First-principles data

compound & space group & system & lab value & method & volume [Å³/atom] \\
\hline
HfZr2Ag & Cmmm & - & - & mBEEF & 21.0 \\
Al₃PAs₂ & I4/mmm & - & - & MACE-MPA-0 (machine-learned potential) & 17.6 \\
Rb₃NbO₄ & Imm2 & - & - & DFT (LDA) & 21.0 \\
chalcostibite CuSbS₂ & Pnma & -2.4% isotropic strain within the (001) plane & unstrained CuSbS2 (Pnma): volume 20.70 Å³/atom (diffraction) & PET-OMat-S+D3(BJ) (machine-learned potential) & 19.5 \\